DFT results

Within r²SCAN, Ni substituting for Pd (12-fold site) in YPd5Si (space group P4/mmm) (1 in 20) is found to have a lattice parameter a of 4.002 Å, a unit-cell edge length c of 7.073 Å, a doped-site bond distance d_avg, averaged over the 12 nearest neighbours of 2.868 Å and a volumetric strain based on volume per atom of -0.769 %.

Within r²SCAN, Au₃Ag₂ (space group P4/m, no. 83) is found to have a lattice parameter a of 6.491 Å, a unit-cell edge length c of 4.127 Å, a ρ of 15.41 g/cc, a nearest-neighbor distance averaged over all atoms of 2.898 Å and a shortest interatomic contact of 2.895 Å.

Within r²SCAN, Li substituting for Ag in SrAu2Ag2 (space group I4/mmm) (1 in 10) is found to have a lattice parameter a of 4.188 Å, a unit-cell edge length c of 12.88 Å, a doped-site bond distance d_avg, averaged over the 8 nearest neighbours of 2.858 Å and a volumetric strain based on volume per atom of -0.322 %.

Iron-site titanium in Be₁₂Fe (space group I4/mmm, no. 139) (1/4 substitution) was studied in PBEsol, where its lattice parameter a equals 7.158 Å, its unit-cell edge length c equals 4.099 Å, its doped-site bond distance d_avg, averaged over the 20 nearest neighbours equals 2.618 Å and its volumetric strain based on volume per atom equals 2.333 %.

Indium-site mercury (site 1 of 2) in monoclinic indium vanadate (space group C2/m, no. 12) (1/4 substitution) was studied in r²SCAN (remark: doubtful), where its lattice parameter a equals 10.21 Å and its doped-site bond distance d_avg, averaged over the 6 nearest neighbours equals 2.288 Å.

Within PBEsol, Co5Al4Ge (space group P4/mmm) is found to have a lattice parameter a of 2.832 Å and a unit-cell edge length c of 14.16 Å.

Carbon-site silicon in niobium gallium carbide MAX phase (space group P6₃/mmc, no. 194) (1/8 substitution) was studied in r²SCAN, where its lattice parameter a equals 3.192 Å, its unit-cell edge length c equals 13.49 Å, its doped-site bond distance d_avg, averaged over the 6 nearest neighbours equals 2.355 Å and its volumetric strain based on volume per atom equals 3.023 %.

Within PBEsol, Cu substituting for Co (site 1 of 3) in IrCo5Al6 (space group C2/m) (1 in 15) is found to have a lattice parameter a of 4.052 Å, a b of 12.14 Å, a unit-cell edge length c of 5.732 Å, a doped-site bond distance d_avg, averaged over the 8 nearest neighbours of 2.508 Å and a volumetric strain based on volume per atom of 0.791 %.

Al substituting for Sn in Pb4SnS4Se (space group C2) (1 in 5) was studied in r²SCAN, where its lattice parameter a equals 7.300 Å, its b equals 21.38 Å, its unit-cell edge length c equals 4.190 Å and its doped-site bond distance d_avg, averaged over the 6 nearest neighbours equals 2.506 Å.

ZrNbCAs (space group P-3m1, no. 164) was studied in r²SCAN, where its lattice parameter a equals 3.396 Å, its unit-cell edge length c equals 12.28 Å, its ρ equals 7.342 g/cc, its nearest-neighbor distance averaged over all atoms equals 2.387 Å and its shortest interatomic contact equals 2.257 Å.

TiPdGe (space group P-62m, no. 189) was studied in r²SCAN, where its lattice parameter a equals 6.594 Å and its unit-cell edge length c equals 3.716 Å. Measurements on TiPdGe (P-62m) find a = 6.603, c = 3.7 Å (X-ray diffraction).

Within r²SCAN, nickel-site silver (site 1 of 2) in CoNi₃Al₄ (space group Pmmm, no. 47) (dopant: Ag, 16.7%) is found to have a lattice parameter a of 2.928 Å, a b of 4.084 Å, a unit-cell edge length c of 8.161 Å, a doped-site bond distance d_avg, averaged over the 8 nearest neighbours of 2.567 Å and a volumetric strain based on volume per atom of 5.150 %.

Copper-site manganese (site 2 of 2) in Cu₃Ga₃SiSe₈ (space group P-4, no. 81) (1/6 substitution) was studied in r²SCAN, where its lattice parameter a equals 5.648 Å, its unit-cell edge length c equals 10.76 Å, its doped-site bond distance d_avg, averaged over the 4 nearest neighbours equals 2.495 Å and its volumetric strain based on volume per atom equals 1.964 %.

Within r²SCAN, indium-site silicon in InGa₅P₆ (space group R3, no. 146) (1/4 substitution) (remark: doubtful: the k-mesh, or the interpolation on it, may be too coarse) is found to have a lattice parameter a of 6.742 Å and a unit-cell edge length c of 19.05 Å.

Ti₇C₂N₅ (space group R-3m, no. 166) was studied in r²SCAN, where its lattice parameter a equals 3.011 Å and its unit-cell edge length c equals 51.67 Å.

Within PBEsol, cobalt-site lithium in Heusler MnCo₂Ge (1/16 substitution) is found to have a lattice parameter a of 5.653 Å, a doped-site bond distance d_avg, averaged over the 8 nearest neighbours of 2.444 Å and a volumetric strain based on volume per atom of 0.011 %.

Within r²SCAN, selenium-site arsenic in MgTl₂SiSe₄ (space group I-42m, no. 121) (1/16 substitution) is found to have a lattice parameter a of 8.113 Å, a unit-cell edge length c of 6.538 Å, a doped-site bond distance d_avg, averaged over the 2 nearest neighbours of 2.528 Å and a volumetric strain based on volume per atom of -0.440 %.

Within r²SCAN, Pd12Au3Sb (space group P4/mmm) is found to have a lattice parameter a of 4.004 Å and a unit-cell edge length c of 15.66 Å.

Silver-site lead in AgAlSe₂ (silver aluminum selenide) (space group P-4m2, no. 115) (1/8 substitution) was studied in r²SCAN, where its lattice parameter a equals 3.931 Å, its unit-cell edge length c equals 6.517 Å, its doped-site bond distance d_avg, averaged over the 4 nearest neighbours equals 2.934 Å and its volumetric strain based on volume per atom equals 2.418 %.

Gallium-site tin in Sr₂Ni₉Ga (space group Cmmm, no. 65) (1/4 substitution) was studied in PBEsol, where its lattice parameter a equals 4.997 Å, its b equals 8.747 Å, its unit-cell edge length c equals 7.824 Å, its doped-site bond distance d_avg, averaged over the 8 nearest neighbours equals 2.565 Å and its volumetric strain based on volume per atom equals 1.123 %.

Within r²SCAN, bismuth-site tin (site 3 of 4) in MgBi₄O₈ (space group P1, no. 1) (1/8 substitution) is found to have a lattice parameter a of 5.903 Å, a b of 6.195 Å, a unit-cell edge length c of 6.574 Å, a doped-site bond distance d_avg, averaged over the 6 nearest neighbours of 2.112 Å and a volumetric strain based on volume per atom of -1.125 %.

Si substituting for C in TiTaC2 (space group I41/amd) (1 in 16) was studied in r²SCAN, where its lattice parameter a equals 4.448 Å, its unit-cell edge length c equals 8.892 Å, its doped-site bond distance d_avg, averaged over the 6 nearest neighbours equals 2.364 Å and its volumetric strain based on volume per atom equals 3.279 %.

Sr₄Ti₄O₁₁ (space group Pmm2, no. 25) was studied in PBEsol, where its lattice parameter a equals 5.513 Å, its b equals 7.762 Å and its unit-cell edge length c equals 5.519 Å.

Li substituting for Cu in Sc5Fe2Cu (space group Fmmm) (1 in 4) was studied in r²SCAN, where its lattice parameter a equals 9.562 Å, its b equals 9.569 Å, its unit-cell edge length c equals 13.28 Å, its doped-site bond distance d_avg, averaged over the 8 nearest neighbours equals 3.012 Å and its volumetric strain based on volume per atom equals 1.715 %.